Mo-Co compound MoCo$_2$ (No. 71), +2% biaxial strain in the (001) plane by DFT (r2SCAN) -> magnetization M 0.84 μ_B/atom
cobalt barium iodide (CoBa$_2$I$_6$) (No. 12) by r²SCAN+rVV10 -> enthalpy of formation -1.68 eV atom⁻¹
W$_4$Se$_3$S$_3$Te$_2$ (No. 1) by SevenNet-0+D3(BJ) (machine-learned potential) -> V/N 20.3 Å³ per atom
In$_5$P$_3$As$_2$ (No. 5) by DFT (r2SCAN) (remark: doubtful) -> static dielectric constant ε$_0$ 13.9
vanadium tantalum niobium carbide (VTaNbC$_3$) (No. 44) by DFT (r2SCAN) -> enthalpy of formation -0.64 eV atom⁻¹
Sc$_4$Cu$_4$O$_4$SSe$_3$ (No. 99) by DFT (r2SCAN) -> electron effective mass m* 1.74 m0
calcium copper germanide (CaCuGe) (No. 129) by DFT (PBEsol) -> minimum optical phonon frequency ω$_{min}$ at the Γ point (imaginary modes negative) 75.74 cm^-1
CsLiTeO$_4$ (No. 216) by AM05 -> minimum optical phonon frequency ω$_{min}$ at the Γ point (imaginary modes negative) -97.34 cm^-1, average ε$_∞$ 2.445, directionally averaged long-wavelength refractive index 1.564, birefringence (n$_e$ − n$_o$) 0.000
wurtzite BP (P63mc), +1% biaxial strain in the (10-10) plane by DFT (r2SCAN) -> V/N 11.9 Å³ per atom; vs experimental value: unstrained BP (F-43m): volume = 11.77 Å³/atom (diffraction)
gallium aluminum arsenide (GaAl$_2$As$_3$) (No. 156), +1% biaxial strain in the (10-10) plane by DFT (PBEsol) -> minimum optical phonon frequency ω$_{min}$ at the Γ point (imaginary modes negative) 60.50 cm^-1, Tr(κ$_L$)/3 at room temperature 36.70 W m⁻¹ K⁻¹, κ$_L$ (⊥ c, 300 K) 39.77 W m⁻¹ K⁻¹, κ$_{ph}$ ∥ c at room temperature 30.55 W m⁻¹ K⁻¹, Tr(κ$_L$)/3 at room temperature with zero isotopic mass variance 37.03 W m⁻¹ K⁻¹
In2AlGaB2As6 (P1) by DFT (r2SCAN) -> V/N 21.0 Å³ per atom
Zr-Co-Ni compound Zr$_2$CoNi (No. 11), +1% biaxial strain in the (001) plane by EAM (force field) (remark: doubtful: it relaxed to a cell whose proportions differ from the given one's by over 8%; without LO-TO splitting) -> highest optical phonon frequency at Γ 271 cm^-1
NiCu4 (I4/m) by mBEEF -> enthalpy of formation 0.02 eV atom⁻¹
K$_6$O$_2$Te (No. 162), on the lattice of K6O2Se by DD-r²SCANH+SOC -> calculated bandgap energy 3.42 eV
cotunnite HfO2 (Pnma) by DFT (r2SCAN) -> cell length a 5.541 Å, b-axis length 3.317 Å, unit-cell parameter c 6.468 Å, density 11.76 g/cm^3, mean NN distance 2.138 Å, Hf–neighbour distance averaged over the 9 closest atoms 2.263 Å; vs experimental value: HfO2 (tetragonal, P42/nmc): density = 10010 kg/m³
Pt$_5$Se$_6$Te$_4$ (No. 156), +0.75% uniaxial strain along [11-20] by HSE06+D3(BJ) -> V/N 20.6 Å³ per atom
GaSbSe4 (P-42c), on the lattice of GaPSe4 by r²SCAN+D3(BJ) (remark: without LO-TO splitting) -> highest optical phonon frequency at Γ 311 cm^-1
Mo-Rh compound MoRh (No. 187) by DFT (r2SCAN) -> resistivity–mean free path product in the basal plane 6.130 10⁻¹⁶ Ω m², ρλ product along [001] 5.869 10⁻¹⁶ Ω m²
Rh-Cd compound Rh$_5$Cd (No. 123), +1.2% uniaxial strain along [110] by DFT (r2SCAN) -> minimum optical phonon frequency ω$_{min}$ at the Γ point (imaginary modes negative) 79.68 cm^-1
Ga3AlSbAs3 (Pmm2) by GW (G0W0@HSE06) -> calculated min. direct gap 1.421 eV
Ca4Fe (Pm-3m), on the lattice of Ca4Pt by HISS (remark: doubtful: the run may have ended in a false, metastable or unconverged electronic or spin state; without LO-TO splitting) -> highest optical phonon frequency at Γ 237 cm^-1
Au-Sn compound AuSn (No. 225) by DFT (r2SCAN) -> enthalpy of formation -0.08 eV atom⁻¹; vs experimental value: AuSn (P63/mmc): formation enthalpy = -30.5 kJ/mol (at 273 K, by metal solution calorimetry)
aluminum phosphide (AlP) (No. 136) by RS-DDH -> calculated bandgap energy 2.60 eV; vs experimental value: AlP (F-43m): band gap = 2.45 eV (300 K, indirect)
calcium tungsten oxide (CaWO$_4$) (No. 88), at 3 GPa by r²SCANh -> V/N 12.6 Å³ per atom; vs experimental value: CaWO4 (I41/a) at ambient pressure: volume = 13.02 Å³/atom (298 K, diffraction)
strontium bismuth oxide (Sr$_2$Bi$_2$O$_7$) (No. 74), +1% biaxial strain in the (010) plane by DFT (r2SCAN) -> calculated min. direct gap 0.921 eV
Zn$_3$Se$_2$Te (No. 119) by DFT (PBEsol) -> enthalpy of formation -0.56 eV atom⁻¹
Cu$_2$CdHfSe$_2$Te$_2$ (No. 42), +1% biaxial strain in the (001) plane by DFT (PBEsol) (remark: doubtful) -> static dielectric constant ε$_0$ 13.8
SrMg2PtPb (Fmm2) by N12 -> V/N 24.9 Å³ per atom
Ba2MgF6 (I4/mmm) by DFT (r2SCAN) -> calculated min. direct gap 7.657 eV
Cs2AgI (P4/mmm) by DFT (PBEsol) -> V/N 43.8 Å³ per atom
LaSc2Ga3 (P4/mmm), +0.8% biaxial strain in the (001) plane by DFT (PBEsol) (remark: without LO-TO splitting) -> highest optical phonon frequency at Γ 227 cm^-1
GaAsO4 (F-43m) by PET-OMAD-S (machine-learned potential) (remark: without LO-TO splitting) -> highest optical phonon frequency at Γ 1058 cm^-1